We ran GGA-PBEsol on Au3Ag2Cu2Al2 [P3m1] (at 6 GPa) and found that its N(E) within ~0.2 eV of EF is 0.274 states/eV per atom.

We ran PBE+D3(BJ) on Cd2MgZnS4 [P222_1] (remark: doubtful: it includes the strain energy of another functional's geometry) and found that its ΔHf is -0.93 eV per atom.

When Al6P5As [R3] (on the lattice of Ga6P5As) is calculated with GGA-PBE, the mean nearest-neighbor separation is 2.389 Å and the mean bond length between the Al site and its 4 nearest neighbours is 2.401 Å.

When Na2NiV2F14 [C2/m] is calculated with r2SCAN meta-GGA, the magnetization M is 0.11 μB per atom.

We ran GGA-PBEsol on TaNbCo4 [P-6m2] and found that its N(E) within ~0.4 eV of EF is 1.440 states/eV per atom, its spin polarisation near the Fermi level is -3.54 % and its maximum spin magnetic moment on a single atom is 0.234 μB.

Experimentally, In2Ge2O7 (C2/m) at ambient pressure has a band gap of 4.43 eV. When thortveitite-type indium germanate [C2/m] (at 12 GPa) is calculated with revPBE, the theoretical Eg (direct) is 2.067 eV.

In experiments on RuP2 (Pnnm), the volume is 14.42 Å³/atom (diffraction). When marcasite-type RuP2 [Pnnm] is calculated with MACE-MPA-0+D3(BJ) (machine-learned potential), the volume is 14.3 Å^3/atom.

We ran BLYP on ordered Mg0.5Zn0.5O [R-3m] (-4.5% biaxial strain in the (0001) plane, other dimensions held) and found that its elastic strain energy is 55.12 meV per atom and its average in-plane stress (tensile positive) is -20.70 GPa.